Simulation summary

r2SCAN meta-GGA predicts that AgPdAu$_6$ (space group I4/mmm) has a minimum optical phonon frequency ω$_{min}$ at the Γ point (imaginary modes negative) of 57.60 1/cm.

DFT (PBEsol) predicts that IrCd$_2$ (space group Fm-3m) has a minimum optical phonon frequency ω$_{min}$ at the Γ point (imaginary modes negative) of 136.4 1/cm, an e-ph coupling constant of 0.132 and a mean free path l$_e$ of conduction electrons at room temperature of 26.93 nm.

PET-OMat-S (machine-learned potential) predicts that Y$_2$In (space group P6$_3$/mmc) (+1.2% axial strain in the [1-100] direction) has a minimum optical phonon frequency ω$_{min}$ at the Γ point (imaginary modes negative) of 62.33 1/cm.

PET-OMAD-S (machine-learned potential) gives KGeP (space group R3m) a minimum optical phonon frequency ω$_{min}$ at the Γ point (imaginary modes negative) of 96.79 1/cm.

DFT (PBEsol) predicts that corundum-type Mn2O3 (space group R-3c) (remark: doubtful) has a minimum optical phonon frequency ω$_{min}$ at the Γ point (imaginary modes negative) of 250.8 1/cm.

Experiment gives PbO (phase not stated) a thermal conductivity of 2.9 W/(m K) (polycrystal, 311 K), a thermal conductivity of 2.77 W/(m K) (ceramic, 310.9 K, bulk density 7.98 g/cm3) and a thermal conductivity of 2.77 W/(m K) (ceramic, 311 K, bulk density 7.98 g/cm3, not fully dense). rev-vdW-DF2 gives alpha-PbO (space group P4/nmm) a minimum optical phonon frequency ω$_{min}$ at the Γ point (imaginary modes negative) of 81.73 1/cm, a lattice thermal conductivity at room temperature, averaged over x, y and z of 6.878 W/m·K, a phonon thermal conductivity perpendicular to the c-axis at room temperature of 9.623 W/m·K, a c-axis phonon thermal conductivity κ$_{ph}$ at room temperature of 1.389 W/m·K and an average lattice thermal conductivity of the isotopically pure crystal at room temperature of 6.886 W/m·K.

PET-OMat-S (machine-learned potential) predicts that cubic BaFeO$_3$ (at 6 gigapascals) has a minimum optical phonon frequency ω$_{min}$ at the Γ point (imaginary modes negative) of 182.7 1/cm.

PET-OMat-S (machine-learned potential) gives Cs5AgO2Te (space group P4/mmm) a minimum optical phonon frequency ω$_{min}$ at the Γ point (imaginary modes negative) of 29.71 1/cm.

rVV10 predicts that WOBr$_3$ (space group C2/m) (-1% axial strain in the [100] direction) has a minimum optical phonon frequency ω$_{min}$ at the Γ point (imaginary modes negative) of 35.43 1/cm.

PET-MAD-S 1.6 (machine-learned potential) predicts that CaYIr2Ga (space group Imm2) has a minimum optical phonon frequency ω$_{min}$ at the Γ point (imaginary modes negative) of 84.69 1/cm.

HSE06 hybrid DFT gives KNaCdO$_2$ (space group C2/m) a minimum optical phonon frequency ω$_{min}$ at the Γ point (imaginary modes negative) of 57.12 1/cm.

HSE06 hybrid DFT gives MoAs (space group P4/nmm) a minimum optical phonon frequency ω$_{min}$ at the Γ point (imaginary modes negative) of 140.7 1/cm.

rVV10 gives BiTeH (space group P-1) a minimum optical phonon frequency ω$_{min}$ at the Γ point (imaginary modes negative) of -25.63 1/cm.

HSE06 hybrid DFT predicts that ordered Cs$_2$Si$_{0.5}$Ge$_{0.5}$S$_3$ (space group Cm) has a minimum optical phonon frequency ω$_{min}$ at the Γ point (imaginary modes negative) of 30.20 1/cm.

Experimentally, unstrained CaZn2P2 (P-3m1) has a thermal conductivity of 3.3 W/(m K) (295 K, experimental lattice thermal conductivity). r2SCAN meta-GGA predicts that CaZn$_2$P$_2$ (space group P-3m1) (+4.5% axial strain in the [11-20] direction) has a minimum optical phonon frequency ω$_{min}$ at the Γ point (imaginary modes negative) of 88.51 1/cm, a lattice thermal conductivity at room temperature, averaged over x, y and z of 5.237 W/m·K, a phonon thermal conductivity perpendicular to the c-axis at room temperature of 5.676 W/m·K, a c-axis phonon thermal conductivity κ$_{ph}$ at room temperature of 4.359 W/m·K and an average lattice thermal conductivity of the isotopically pure crystal at room temperature of 5.375 W/m·K.

DFT (PBEsol) predicts that Ga$_3$PSb$_2$ (space group P3m1) ([0001], [11-20] shear strain component = +4.5%) has a minimum optical phonon frequency ω$_{min}$ at the Γ point (imaginary modes negative) of 39.36 1/cm.

PET-MAD-S 1.6 (machine-learned potential) gives ordered Ba$_{0.5}$Sr$_{0.5}$AgP (space group P-3m1) a minimum optical phonon frequency ω$_{min}$ at the Γ point (imaginary modes negative) of 75.48 1/cm.

r2SCAN meta-GGA predicts that TiNb$_2$CN$_2$ (space group P3m1) has a minimum optical phonon frequency ω$_{min}$ at the Γ point (imaginary modes negative) of 136.9 1/cm.

EAM (force field) predicts that Pd$_5$Ag$_3$ (space group Cmmm) (+0.8% axial strain in the [010] direction) has a minimum optical phonon frequency ω$_{min}$ at the Γ point (imaginary modes negative) of 79.84 1/cm.

HSE06 hybrid DFT predicts that rock-salt InAs (biaxially strained by -1% in the (001) plane) has a minimum optical phonon frequency ω$_{min}$ at the Γ point (imaginary modes negative) of 96.78 1/cm.

Measurements on HfO2 (phase not stated) find a thermal conductivity of 1.14 W/(m K) (298 to 698 K). DFT (PBEsol) predicts that polar orthorhombic HfO$_2$ (space group Pca2$_1$) has a minimum optical phonon frequency ω$_{min}$ at the Γ point (imaginary modes negative) of 120.0 1/cm, a lattice thermal conductivity at room temperature, averaged over x, y and z of 11.40 W/m·K and an average lattice thermal conductivity of the isotopically pure crystal at room temperature of 11.44 W/m·K.

PET-OMat-S (machine-learned potential) predicts that TaIrRhZn (space group I-4m2) (+1.5% axial strain in the [001] direction) has a minimum optical phonon frequency ω$_{min}$ at the Γ point (imaginary modes negative) of 118.4 1/cm.

MACE-MPA-0 (machine-learned potential) gives Ca2NiPtGa (space group Imm2) a minimum optical phonon frequency ω$_{min}$ at the Γ point (imaginary modes negative) of 88.77 1/cm.

r2SCAN+D3(BJ)-ATM predicts that KRb2VO4 (space group I-42m) (at 2.5 GPa) has a minimum optical phonon frequency ω$_{min}$ at the Γ point (imaginary modes negative) of 19.99 1/cm, a one-third of the trace of the high-frequency dielectric tensor of 2.736, an orientationally averaged refractive index in the long-wavelength limit of 1.654 and an optical birefringence (extraordinary minus ordinary) of -0.016.

GFN1-xTB (tight binding) predicts that ordered In$_{0.5}$Ga$_{0.5}$As$_{0.75}$Sb$_{0.25}$ (space group P3m1) (at 2 gigapascals) has a minimum optical phonon frequency ω$_{min}$ at the Γ point (imaginary modes negative) of -28.83 1/cm.

PET-MAD-S 1.6 (machine-learned potential) predicts that Pt$_2$Ni$_2$CuRu$_3$ (space group Fmmm) has a minimum optical phonon frequency ω$_{min}$ at the Γ point (imaginary modes negative) of 18.94 1/cm.

HSE06 hybrid DFT predicts that AuCd-type NbPt (-1.6% axial strain in the [001] direction) has a minimum optical phonon frequency ω$_{min}$ at the Γ point (imaginary modes negative) of 78.01 1/cm.

DFT (PBEsol) gives BaAs$_3$ (space group C2/m) a minimum optical phonon frequency ω$_{min}$ at the Γ point (imaginary modes negative) of 42.82 1/cm.

DFT (PBEsol) gives Cd2SnPbAs4 (space group I-42m) (remark: metallic, and in good metals electrons carry most of the heat; the lattice part leaves out scattering by electrons, so may be too high) a minimum optical phonon frequency ω$_{min}$ at the Γ point (imaginary modes negative) of 37.18 1/cm, a lattice thermal conductivity at room temperature, averaged over x, y and z of 6.582 W/m·K, a phonon thermal conductivity perpendicular to the c-axis at room temperature of 6.937 W/m·K, a c-axis phonon thermal conductivity κ$_{ph}$ at room temperature of 5.872 W/m·K and an average lattice thermal conductivity of the isotopically pure crystal at room temperature of 6.658 W/m·K.

DFT-LDA gives Ag2Sb (space group Fm-3m) a minimum optical phonon frequency ω$_{min}$ at the Γ point (imaginary modes negative) of 103.0 1/cm.

HSE06 hybrid DFT predicts that Au3Cu (space group Pm-3m) (+2.4% shear strain between [110] and [001]) has a minimum optical phonon frequency ω$_{min}$ at the Γ point (imaginary modes negative) of 81.69 1/cm.

DFT (PBEsol) predicts that VGaF$_6$ (space group R-3) (+2.25% equibiaxial strain in (0001), other strain components zero) has a minimum optical phonon frequency ω$_{min}$ at the Γ point (imaginary modes negative) of 98.44 1/cm.